First-principles data

With r2SCAN+rVV10, we obtain for the (100) surface plane of Rh₂Si (space group Pnma) (film thickness 8.0 Å) a computed VBM–CBM gap of 0.00 eV.
Calculations on SrNi₁₀Au₂B₆ (space group P1) (closely spaced dopants) with HSE (remark: doubtful: it includes the strain energy of another functional's geometry) yield a pair interaction energy (negative = attractive) of -0.208 eV.
With GGA-PBEsol, we obtain for a (010)-cut slab of Mn₂Ir (~7 Å thick, outermost Ir replaced by Pt) (remark: doubtful) a work function φ of 4.54 eV.
With r²SCAN, we obtain for the (001) surface plane of alpha-GaBr₂ (film thickness 15.0 Å) an ionization energy of 6.96 eV.
With SevenNet-l3i5+D3(BJ) (machine-learned potential), we obtain for TeP₂O₆F₂ (space group P3̄) a heat of formation of -1.98 eV/atom.
Calculations on the (110) surface of V2MoFe (space group Fm-3m) (4.1 Å film) with r²SCAN yield a computed VBM–CBM gap of 0.00 eV.
With r²SCAN, we obtain for substitutional lithium on the gold site in TiRhPtAu (space group I4̄m2) (1 of 8 replaced) a near-Fermi-level density of states (DOS, window half-width ≈ 0.4 eV) of 0.528 states/eV per atom.
With PET-OMat-S (machine-learned potential), we obtain for FeCo₃Ga₂ (space group P4/mmm) a second-order elastic constant C44 of 107.3 GPa, a polycrystalline Poisson's ratio ν (Hill average) of 0.319, a longitudinal wave velocity of the polycrystalline aggregate of 5.570 km s⁻¹, a polycrystalline shear wave velocity of 2.870 km s⁻¹ and a θ_D from elastic constants of 419.5 K.
With WC, we obtain for Sr₄Al₂Ge₂BiAs (space group Pm) (remark: doubtful: the cell and its end members may not have kept one structure) a mixing enthalpy with respect to P21/m Sr₂AlGeAs and P21/m Sr₂AlGeBi of 70.31 meV per atom.
With r²SCAN, we obtain for a neutral W vacancy in TaW2Mo (space group Fm-3m) (32-atom cell, from the pure elements) a formation enthalpy of 3.70 eV.
With LDA (VWN), we obtain for Fr₃OI (space group P6₃/mmc) an electron band mass of 0.24 m_e.
With r²SCAN, we obtain for the neutral silicon vacancy (site 2 of 5) in WTi₇Si₅Ge₃ (space group Pm) (32-atom supercell) a near-Fermi-level density of states (DOS, window half-width ≈ 0.4 eV) of 0.627 states/eV per atom.
With r2SCAN+SOC, we obtain for the (100) surface of Zr2Sn (space group Pnma) (11.8 Å film) a near-Fermi-level density of states (DOS, window half-width ≈ 0.2 eV) of 1.023 states/eV per atom.
With HSE12, we obtain for a neutral gold self-interstitial in BaMg₂Au₂ (space group I4/mmm) (25-atom supercell) a near-Fermi-level density of states (DOS, window half-width ≈ 0.4 eV) of 0.411 states/eV per atom.
With PET-OMAD-S (machine-learned potential), we obtain for Mg₂Pt₄Pd₂B (space group I4/mmm) (remark: without LO-TO splitting) a maximum zone-center phonon frequency (no LO-TO splitting) of 668 cm⁻¹.
Calculations on the (101̄0) surface plane of Na₃Ba₃PBi₂ (space group P6̄2m) (film thickness 7.2 Å) with GGA-PBEsol yield an ionization energy of 3.01 eV.
With HSE, we obtain for the (001) surface plane of InP (space group P4₂/mnm) (film thickness 10.4 Å) an electron affinity (EA) of 4.08 eV. Measurements on InP (F-43m) find an electron affinity of 4.35 eV.
Calculations on the (11-20) surface of AuInSb (space group P3m1) (10.1 Å film) with HSEsol yield a computed VBM–CBM gap of 0.00 eV.
With GGA-PBEsol, we obtain for substitutional bismuth on the mercury site in ordered Mg₀.₅Cd₀.₂₅Hg₀.₂₅Se (space group I4̄2m) (1 of 4 replaced) a substitution energy E_sub of 1.31 eV.
Calculations on a 2D form of ordered WSe₀.₅Te₁.₅ (space group P2/m) (4 ML) with TASK yield an electron affinity (EA) of 3.18 eV.
Calculations on the (010) surface plane of ordered Mg₀.₄Zn₀.₆S₀.₂Se₀.₈ (space group Imm2) (film thickness 8.1 Å) with GGA-PBEsol yield an ionization energy of 5.89 eV.
Calculations on Zr₄Zn₂In₅ (space group P2/m) with HSE yield a computed VBM–CBM gap of 0.00 eV.
With BEEF-vdW, we obtain for a neutral Zn vacancy in Mg5Ag4Zn (space group P4/mmm) (40-atom cell) a near-Fermi-level density of states (DOS, window half-width ≈ 0.4 eV) of 0.290 states/eV per atom.
Calculations on Sb substituting for Ti in Hf4TiS10 (space group P-3m1) (1 in 4) with TM (remark: doubtful: it includes the strain energy of another functional's geometry) yield a substitution energy E_sub of 3.24 eV.
With rev-vdW-DF2, we obtain for neutral selenium on the platinum site in a sheet of HfSnPtSe₆ (36-atom supercell) a computed largest eigenvalue gap in the neighborhood of the Fermi level of 0.824 eV and a computed E_LUMO − E_HOMO of 0.824 eV.
With r2SCAN+rVV10, we obtain for CoNi₂Zn (space group I4/mmm) a cell volume per atom of 11.1 Å^3/atom.
Calculations on Mo substituting for Zn in ZnTe (space group F-43m) (1 in 16) with r2SCAN+rVV10 (remark: doubtful) yield a computed largest eigenvalue gap in the neighborhood of the Fermi level of 0.999 eV. In experiments on undoped ZnTe (F-43m), the band gap is 2.39 eV (2 K).
Calculations on the neutral oxygen vacancy in Fe₄Cu₃CdO₁₂ (space group Im3̄) (40-atom cell, μ_i = μ_i(pure element)) with r²SCAN yield a formation enthalpy of 1.88 eV.
Calculations on the (100) surface plane of SrInP (space group P4/nmm) (film thickness 4.3 Å) with HSE yield a computed VBM–CBM gap of 0.61 eV.
With GGA-PBEsol, we obtain for In₂AlAs₃ (space group C222₁) (remark: without LO-TO splitting) a maximum zone-center phonon frequency (no LO-TO splitting) of 344 cm⁻¹.
Calculations on the (001) surface plane of CrPd₂Au₆ (space group C2/m) (film thickness 6.1 Å) with r²SCAN (remark: not the ground state) yield a mean nearest-neighbor separation of 2.798 Å, a vertical distance between the film's topmost and bottommost nuclei of 4.038 Å and a shortest nearest-neighbor distance of 2.763 Å.
With rev-vdW-DF2, we obtain for a 2D form of MgWO₄ (space group C2/c) (1 monolayer) a heat of formation of -2.53 eV/atom.